Calculated properties

Task: estimate the HSE06 result for In2PbBr2I2 (space group C2/m) (+1.6% biaxial strain in the (100) plane).
Answer: theoretical energy band gap 2.03 eV

Task: estimate the MACE-MPA-0 (machine-learned potential) result for hexagonal ZrC (space group P6/mmm, #191).
Answer: V/N 13.8 Å^3/atom
Measurements on ZrC (Fm-3m) find a volume of 12.98 Å³/atom (298 K, diffraction).

Q: What does PET-MAD-S 1.6+D3(BJ) (machine-learned potential) give for rhombohedral ordered In0.8Al0.2As0.8Sb0.2 (space group R3m, #160) (+2.25% shear, axes [1-100] and [11-20])?
A: The lowest optical-branch frequency at the BZ center (negative for an imaginary mode) is 29.65 1/cm.

Task: estimate the rVV10 result for 1T-HfTe2 (space group P-3m1, #164).
Answer: lowest optical-branch frequency at the BZ center (negative for an imaginary mode) 83.25 1/cm

Task: estimate the LAK result for tetragonal LaYAuZn (space group P4mm, #99).
Answer: density of electronic states g(E) within roughly 0.2 eV on either side of the Fermi level 0.788 states/eV per atom and avg. Fermi velocity v_F 3.295 10⁵ m/s

Task: estimate the r²SCAN+rVV10 result for monoclinic PbAg2SiSTe3 (space group Cm, #8).
Answer: theoretical E_g^dir 1.070 eV

Q: What does EAM (force field) give for trigonal Cu2Al3 (space group P-3m1, #164) (+2.4% shear, axes [11-20] and [0001])?
A: The energy difference ΔE with respect to the unstrained lattice is 2.565 meV per atom and the tangential stress is 2.464 GPa.

Q: What does non-SCC DFTB (tight binding) give for monoclinic SiO2 (space group C2, #5) ((010) biaxial strain, ε = -1.6%)?
A: The lowest optical-branch frequency at the BZ center (negative for an imaginary mode) is 46.82 1/cm.

Q: What does r²SCAN give for hexagonal RbBrF2 (space group P63/mmc, #194) (+2.25% shear, axes [0001] and [1-100])?
A: The theoretical energy band gap is 3.41 eV.

Task: estimate the PBE0 result for tetragonal Li2LaAlO4 (space group I-42m, #121) ((110) biaxial strain, ε = +1.6%).
Answer: theoretical E_g^dir 7.359 eV

Task: estimate the LDA result for 3R-WS2 (space group R3m, #160) (+2.4% shear, axes [11-20] and [1-100]).
Answer: lowest optical-branch frequency at the BZ center (negative for an imaginary mode) 298.3 1/cm

Task: estimate the SOGGA result for cubic RuCuP (space group F-43m, #216).
Answer: E_f -0.28 eV/atom

Q: What does HISS+SOC give for In3GaSeS3 (space group Pm) (remark: doubtful)?
A: The electron effective mass is 0.47 m0.

Task: estimate the PET-OMat-S (machine-learned potential) result for rhombohedral ordered Na0.5Li0.5SnBr3 (space group R3, #146) (remark: without LO-TO splitting).
Answer: ω_max(Γ) 194 1/cm

Task: estimate the LAK result for hexagonal Cs2AgAuTe2 (space group P-6m2, #187).
Answer: V/N 39.3 Å^3/atom

Task: estimate the PET-MAD-S 1.6 (machine-learned potential) result for rhombohedral LiAuH2 (space group R-3m, #166) (+3% uniaxial deformation along [0001]).
Answer: V/N 10.8 Å^3/atom